First-principles data

| formula | symmetry | case | experimental value | functional | remark | result |
|---|---|---|---|---|---|---|
| Al2CaS4 | I422 | - | Al2CaS4 (Fddd): band gap 4.63 eV (single crystal, 300 K, optical energy gap) | PBEsol | - | calculated min. direct gap 3.533 eV |
| NiAs-type BaO | P63/mmc | - | BaO (NaCl type, Fm-3m): smallest direct gap 3.98 eV (single crystal, 2 K, direct gap at X point) | BEEF-vdW | - | calculated min. direct gap 2.694 eV |
| CuSc5Se6S2 | R3m | - | - | N12-SX | - | calculated min. direct gap 1.890 eV |
| GaAl2S3 | C2/m | - | - | revM06 | - | calculated min. direct gap 4.149 eV |
| Sc2Ba2O5 | C2/m | fixed Sr2Sc2O5 cell | - | TASK | - | calculated min. direct gap 4.924 eV |
| Ga2CS | P-4m2 | on the lattice of Al2CS | - | r2SCAN | - | calculated min. direct gap 2.184 eV |
| AlSe2 | P-1 | - | - | HSE12s | - | calculated min. direct gap 1.935 eV |
| Ag3HfF7 | Cm | +1.2% uniaxial strain along [100] | - | r2SCAN | - | calculated min. direct gap 2.010 eV |
| zinc-blende AlP | - | - | smallest direct gap 3.62 eV | B3LYP | - | calculated min. direct gap 4.745 eV |
| Y2GaAlN4 | C2/m | -0.5% uniaxial strain along [010] | - | HSE06 | - | calculated min. direct gap 2.778 eV; strain energy 0.123 meV/atom; uniaxial stress (+ tensile, − compressive) -0.678 GPa |
| SnBr2 | Pnma | +3% strain along the [001] axis, no transverse cell relaxation | unstrained SnBr2 (Pnma): band gap 3.4 eV (powder, 300 K, diffuse reflectance) | rSCAN | - | calculated min. direct gap 2.759 eV |
| C14H24Si2 | C2/m | at 0.5 GPa | - | HISS | - | calculated min. direct gap 6.085 eV; orientationally averaged effective hole mass (harmonic average) 2.683 m₀ |
| C34H54S2 | P-1 | - | - | vdW-DF3-opt1 | - | calculated min. direct gap 2.652 eV |
| HfTeSe4 | P2/m | - | - | rVV10 | - | calculated min. direct gap 0.676 eV |
| CuAuK4AsP | Cm | - | - | HSE12 | - | calculated min. direct gap 2.057 eV |
| GeSn2S4Se2 | C2/m | fixed HfSn2S4Se2 cell | - | r²SCAN+D3(BJ) | - | calculated min. direct gap 1.133 eV |
| La3AsOS2 | C2/m | - | - | HSE06 | - | calculated min. direct gap 0.900 eV |
| ordered In0.5Al0.5As | P3m1 | - | - | evGW0@r²SCAN | - | calculated min. direct gap 1.552 eV |
| Pt3Sn2S5Se5 | P3m1 | 2 GPa | - | HSE06+D3(BJ) | - | calculated min. direct gap 1.480 eV |
| CaAgTeF | P4/nmm | -0.5% uniaxial strain along [001] | - | DD-r²SCANH | - | calculated min. direct gap 2.576 eV |
| CBrN | Pmmn | +1.6% biaxial strain in the (010) plane, other dimensions held | - | r2SCAN | - | calculated min. direct gap 5.564 eV |
| 2H-BaNiO3 | P63/mmc | - | - | HSE06 | - | calculated min. direct gap 3.257 eV |
| β-SnSe | Cmcm | - | SnSe (orthorhombic layered, Pnma): smallest direct gap 1.06 eV (single crystal, 300 K, spectroscopic ellipsometry) | LDA | doubtful: the k-points may have missed a band edge, or a crossing of bands | calculated min. direct gap 0.462 eV |
| MgTe | F-43m | - | band gap 3.6 eV | revPBE0 | - | calculated min. direct gap 4.037 eV; median optical excitation energy 6.506 eV |